Task: estimate the HSE result for BeZnSe2 (Pm).
Answer: volume 20 Å³ per atom

Task: estimate the SevenNet-0 (machine-learned potential) result for Sc4Bi2SeS (I-4m2).
Answer: volume 24 Å³ per atom

Q: What does r2SCAN+D3(BJ) give for HfNbS6Sn (P-31m, No. 162)?
A: The volume is 22 Å³ per atom.

Task: estimate the GGA-PBEsol result for ordered TiGe0.5Si0.5O4 (I-4, No. 82).
Answer: formation energy -2.6 eV per atom

Task: estimate the GGA-PBEsol result for Na2ScRuO6 (Fm-3m).
Answer: lowest optical phonon at the zone centre (negative if imaginary) -120.2 cm⁻¹

Task: estimate the GGA-PBEsol result for Ga2MgN4Si (I-42m, No. 121).
Answer: volume 11 Å³ per atom

Task: estimate the MACE-MPA-0 (machine-learned potential) result for NiRu2Si2 (I4mm, No. 107).
Answer: volume 12 Å³ per atom

Q: What does PET-OMat-S (machine-learned potential) give for Al4CoNi4Ru2 (P3m1, No. 156) (remark: without LO-TO splitting)?
A: The highest zone-center phonon frequency is 347 cm⁻¹.

Task: estimate the r²SCAN result for WPt7 (Fm-3m).
Answer: Poisson's ratio (Hill average) 0.377, longitudinal speed of sound in a polycrystal 4.301 km/s, transverse speed of sound in a polycrystal 1.910 km/s and elastic Debye temperature 258.5 K

Task: estimate the WC result for Ti4FeRh (P4/mmm) (-0.5% uniaxial strain along [110]).
Answer: density of states within about 0.2 eV of the Fermi level 0.856 states/eV per atom

Q: What does TM give for L21 Co2MnSi?
A: The computed band gap is 0.0 eV.
Experiment gives Co2MnSi (Fm-3m) a band gap of 0 eV (full-Heusler, metallic, no gap).

Task: estimate the TM result for PuSb (P6_3/mmc, No. 194).
Answer: density of states within about 0.2 eV of the Fermi level 2.017 states/eV per atom, mean Fermi velocity 0.491 10⁵ m/s, spin polarisation near the Fermi level 96.93 %, largest spin moment on one atom 4.998 μB and energy relative to the Pm-3m structure 128.4 meV/atom
In experiments on PuSb (Fm-3m), the ordered moment is 0.75 μB (single crystal, for Pu, neutron diffraction).